Computed values

When an Al atom occupying a Ge lattice site (Al$_{Ge}$) (site 8 of 11) in rhombohedral ordered Ge$_{0.6875}$Si$_{0.3125}$ in R3m, No. 160 (3.03% Al-doped) is calculated with HSE06, the calculated widest gap near the Fermi level is 0.858 eV and the calculated gap between filled and empty levels is 0.000 eV.
When a neutral F interstitial (F$_{i}$) in rhombohedral Si$_{7}$CGe$_{6}$ in R3, No. 146 (28-atom simulation cell) is calculated with r2SCAN0 (remark: doubtful), the calculated widest gap near the Fermi level is 1.251 eV, the net spin moment of the cell is 0.000 μB and the largest spin moment on one atom is 0.000 μB.
We ran PBEsol on a Ru atom occupying a Cd lattice site (Ru$_{Cd}$) in rhombohedral CdCN$_{2}$ in R-3m, No. 166 (1 of 8 replaced) (remark: doubtful) and found that its calculated widest gap near the Fermi level is 1.037 eV.
When the neutral Ir vacancy (V$_{Ir}$) in tetragonal ZrTiFe$_{2}$Ir$_{2}$Al$_{2}$ in P-4m2, No. 115 (32-atom simulation cell) is calculated with MS1, the calculated widest gap near the Fermi level is 0.779 eV.
Experimentally, undoped CdGeP2 (chalcopyrite, I-42d) has a band gap of 1.8 eV (298 K). When a Pt atom occupying a Ge lattice site (Pt$_{Ge}$) in chalcopyrite CdGeP$_{2}$ (1 of 8 replaced) is calculated with HSE06, the calculated widest gap near the Fermi level is 0.607 eV and the calculated gap between filled and empty levels is 0.000 eV.
We ran r2SCAN+rVV10 on a Zn atom occupying an Al lattice site (Zn$_{Al}$) in calcium titanate-type MgAl$_{2}$O$_{4}$ (1 of 20 replaced) and found that its calculated widest gap near the Fermi level is 5.798 eV and its calculated gap between filled and empty levels is 0.202 eV.
We ran HISS on neutral Cr on the Te site (Cr$_{Te}$) (site 1 of 2) in rhombohedral CsCrTe$_{2}$ in R3m, No. 160 (28-atom simulation cell) (remark: doubtful) and found that its calculated widest gap near the Fermi level is 0.613 eV.
We ran HISS on a substitutional Br impurity at the S site (site 1 of 3) in monoclinic BaCaGeS4 in P21/m, #11 (site fraction 1/16) and found that its calculated widest gap near the Fermi level is 1.612 eV, its calculated gap between filled and empty levels is 1.612 eV, its net spin moment of the cell is 1 μB and its largest spin moment on one atom is 0.219 μB.
When undoped Si (Si24, Cmcm) is measured, the band gap is 1.35 eV (quasi-direct). We ran HISS on a substitutional Na atom (Na$_{Si}$) (site 2 of 3) in open-framework Si (Si24) in Cmcm, No. 63 (1 of 36 replaced) and found that its calculated widest gap near the Fermi level is 0.567 eV, its calculated gap between filled and empty levels is 0.567 eV, its net spin moment of the cell is 1 μB and its largest spin moment on one atom is 0.268 μB.
We ran HISS on a Br atom occupying a Cl lattice site (Br$_{Cl}$) (site 2 of 2) in monoclinic Rb$_{4}$AuICl$_{2}$ in P2/m, No. 10 (1 of 8 replaced) and found that its calculated widest gap near the Fermi level is 3.808 eV and its calculated gap between filled and empty levels is 3.808 eV.
We ran HISS on rhombohedral Ba$_{2}$PrSbO$_{6}$ in R-3, No. 148 (remark: doubtful) and found that its calculated widest gap near the Fermi level is 4.841 eV and its calculated gap between filled and empty levels is 4.841 eV.
We ran HSE06 on a Ca atom occupying a Na lattice site (Ca$_{Na}$) in cubic NaLaOsH$_{6}$ in F-43m, No. 216 (1 of 8 replaced) and found that its calculated widest gap near the Fermi level is 3.562 eV and its calculated gap between filled and empty levels is 0.000 eV.
When FrICl2 in R-3m is calculated with HSE06, the calculated widest gap near the Fermi level is 3.602 eV and the calculated gap between filled and empty levels is 3.602 eV.
When Cl substituting for S (site 1 of 3) in Pb5SnS3Se3 in Pmm2 (1 in 12) is calculated with HSE06, the calculated widest gap near the Fermi level is 0.487 eV and the calculated gap between filled and empty levels is 0.000 eV.
When orthorhombic KHS in Pmc2$_{1}$, No. 26 is calculated with DD-RSH-CAM, the calculated widest gap near the Fermi level is 6.356 eV and the calculated gap between filled and empty levels is 6.356 eV.
We ran HSE06 on triclinic Rb$_{5}$SrK$_{2}$Zn$_{4}$Ge$_{4}$ in P1, No. 1 (two dopants in close proximity) and found that its calculated widest gap near the Fermi level is 0.362 eV and its largest spin moment on one atom is 0.042 μB.
We ran HSE06 on orthorhombic FrTl$_{2}$F$_{7}$ in Cmmm, No. 65 and found that its calculated widest gap near the Fermi level is 3.749 eV and its calculated gap between filled and empty levels is 3.749 eV.
Experiment gives undoped CuInSe2 (I-42d) a band gap of 1.0 eV. When an Au atom occupying a Cu lattice site (Au$_{Cu}$) in α-CuInSe$_{2}$ (1 of 8 replaced) is calculated with revM06, the calculated widest gap near the Fermi level is 2.208 eV and the calculated gap between filled and empty levels is 2.208 eV.
When a Fe atom occupying a Ge lattice site (Fe$_{Ge}$) in orthorhombic ordered Sn$_{0.5}$Ge$_{0.5}$O$_{2}$ in Cmmm, No. 65 (1 of 8 replaced) is calculated with PBEsol (remark: doubtful), the calculated widest gap near the Fermi level is 0.553 eV.
When the neutral Rb vacancy (V$_{Rb}$) (6-fold site) in triclinic Rb$_{3}$RhF$_{6}$ in P-1, No. 2 (30-atom simulation cell) is calculated with DD-RSH-CAM (remark: doubtful), the calculated widest gap near the Fermi level is 3.942 eV.
We ran HSEsol on the neutral Ga vacancy (V$_{Ga}$) (site 1 of 2) in rhombohedral InGa$_{2}$Al$_{4}$N$_{7}$ in R3m, No. 160 (42-atom simulation cell) (remark: doubtful) and found that its calculated widest gap near the Fermi level is 0.735 eV.
When a Cr atom occupying a Ge lattice site (Cr$_{Ge}$) in double perovskite MgLa$_{2}$GeO$_{6}$ (1 of 4 replaced) is calculated with r2SCAN+rVV10, the calculated widest gap near the Fermi level is 2.417 eV and the calculated gap between filled and empty levels is 0.000 eV.
We ran M05-2X on the neutral O vacancy (V$_{O}$) (site 2 of 2) in tetragonal ScSi$_{2}$TaO$_{8}$ in I-4, No. 82 (24-atom simulation cell) and found that its calculated widest gap near the Fermi level is 5.495 eV and its calculated gap between filled and empty levels is 5.495 eV.
We ran optB88-vdW on Cu2CdSnTe4 in I-42m and found that its calculated widest gap near the Fermi level is 0.448 eV and its calculated gap between filled and empty levels is 0.000 eV.
We ran HISS on La substituting for Ac in K2AcBiSe4 in P2/m (1 in 4) and found that its calculated widest gap near the Fermi level is 2.539 eV and its calculated gap between filled and empty levels is 2.539 eV.
In experiments on undoped SiC (6H, P63mc), the band gap is 2.86 eV (298 K, indirect). We ran r2SCANh on Cd substituting for Si (site 3 of 3) in 6H-SiC in P63mc (1 in 24) (remark: doubtful) and found that its calculated widest gap near the Fermi level is 1.220 eV, its net spin moment of the cell is 0.500 μB and its largest spin moment on one atom is 0.091 μB.
When tetragonal KMoPO$_{5}$Cl in P4/nmm, No. 129 is calculated with r2SCAN, the calculated widest gap near the Fermi level is 1.643 eV and the calculated gap between filled and empty levels is 1.037 eV.
When a Co atom occupying a Cu lattice site (Co$_{Cu}$) in tetragonal Cu$_{2}$ZnSnS$_{4}$ in I-42m, No. 121 (1 of 8 replaced) is calculated with sX-LDA (remark: doubtful: the moment doesn't fit the electron count, so bands are partly filled on this k-mesh), the calculated widest gap near the Fermi level is 1.112 eV, the calculated gap between filled and empty levels is 0.000 eV, the net spin moment of the cell is 2.75 μB and the largest spin moment on one atom is 2.763 μB.
We ran BEEF-vdW on tetragonal Rb$_{2}$NaHoF$_{6}$ in I4/m, No. 87 and found that its calculated widest gap near the Fermi level is 1.461 eV and its calculated gap between filled and empty levels is 1.461 eV.
We ran B1WC on an As atom occupying a Sb lattice site (As$_{Sb}$) (site 2 of 6) in orthorhombic ordered In$_{0.375}$Ga$_{0.625}$Sb in Pmm2, No. 25 (1 of 16 replaced) (remark: doubtful: differences from other cells or methods may come from unequal k-meshes, smearings or other settings) and found that its calculated widest gap near the Fermi level is 0.529 eV and its calculated gap between filled and empty levels is 0.529 eV.
In the lab, undoped ZnSnO3 (R-3) shows an optical gap of 3.7 eV (at an unstated temperature, by optical absorption). When a Sc atom occupying a Zn lattice site (Sc$_{Zn}$) in ilmenite-type ZnSnO$_{3}$ in R-3, No. 148 (1 of 8 replaced) is calculated with HSE06, the calculated widest gap near the Fermi level is 3.179 eV and the calculated gap between filled and empty levels is 0.000 eV.
As measured, undoped FeVO4 (P-1) has an optical gap of 2.1 eV. We ran r2SCAN+rVV10 on a Cl atom occupying an O lattice site (Cl$_{O}$) (next to 1 V) in orthorhombic FeVO$_{4}$ in Imma, No. 74 (1 of 16 replaced) and found that its calculated widest gap near the Fermi level is 0.415 eV and its calculated gap between filled and empty levels is 0.415 eV.